Simulation summary

PBEsol run on Rb2AsOF5 (space group I4mm), +1% biaxial strain in the (110) plane (remark: without LO-TO splitting) finished: top zone-centre optical mode = 844 cm^-1
PBEsol run on wolframite-type NiMoO4 (space group P2/c), +2% biaxial strain in the (010) plane (remark: not the ground state; without LO-TO splitting) finished: top zone-centre optical mode = 768 cm^-1 [experimental value: unstrained NiMoO4 (P2/c): highest zone-centre phonon = 852 cm⁻¹ (polycrystal, 295 K, Raman spectroscopy)]
PBEsol run on ZrAuGa intermetallic (space group F-43m, cubic) (remark: without LO-TO splitting) finished: top zone-centre optical mode = 197 cm^-1
r2SCAN run on Hf2TiCoV4Ge4 (space group Amm2), at 10 GPa (remark: without LO-TO splitting) finished: top zone-centre optical mode = 363 cm^-1
PBEsol run on Ga4P3As (space group P3m1, trigonal), (11-20) in-plane biaxial strain of +1%, no out-of-plane cell relaxation (remark: without LO-TO splitting) finished: top zone-centre optical mode = 364 cm^-1
rVV10 run on PdNiTe4 (palladium nickel telluride) (space group P2/m, monoclinic) (remark: without LO-TO splitting) finished: top zone-centre optical mode = 198 cm^-1
MACE-MPA-0 (machine-learned potential) run on TaNi2Cu intermetallic (space group I4/mmm, tetragonal) (remark: without LO-TO splitting) finished: top zone-centre optical mode = 211 cm^-1
PBEsol run on Rb2I2BrCl (space group Cm, monoclinic) (remark: without LO-TO splitting) finished: top zone-centre optical mode = 186 cm^-1
PET-OMat-S+D3(BJ) (machine-learned potential) run on Bi3SbSe2Te4 (space group R3m, rhombohedral) (remark: without LO-TO splitting) finished: top zone-centre optical mode = 169 cm^-1
PET-OMat-S (machine-learned potential) run on BaSr3Ag4In4 (space group Pm) (remark: without LO-TO splitting) finished: top zone-centre optical mode = 126 cm^-1
PBEsol run on Fr2CuF5 (francium copper fluoride) (space group P4/mmm, tetragonal) (remark: doubtful; without LO-TO splitting) finished: top zone-centre optical mode = 503 cm^-1
r²SCAN+D3(BJ) run on LiHgBr3 (lithium mercury bromide) (space group C2/m, monoclinic), (001) in-plane biaxial strain of +1%, no out-of-plane cell relaxation (remark: without LO-TO splitting) finished: top zone-centre optical mode = 278 cm^-1
r2SCAN run on HgCuAgGeS4 (space group I-4, tetragonal) (remark: without LO-TO splitting) finished: top zone-centre optical mode = 366 cm^-1
PET-OMAD-S (machine-learned potential) run on Al4SiC4 (space group P63mc), +0.75% biaxial strain in the (0001) plane (remark: without LO-TO splitting) finished: top zone-centre optical mode = 865 cm^-1
MACE-MPA-0+D3(BJ) (machine-learned potential) run on LiSr2AgO4 (lithium strontium silver oxide) (space group P4/mmm, tetragonal) (remark: without LO-TO splitting) finished: top zone-centre optical mode = 550 cm^-1
r²SCAN+D3(BJ) run on Al2C (space group P63/mmc) (remark: without LO-TO splitting) finished: top zone-centre optical mode = 688 cm^-1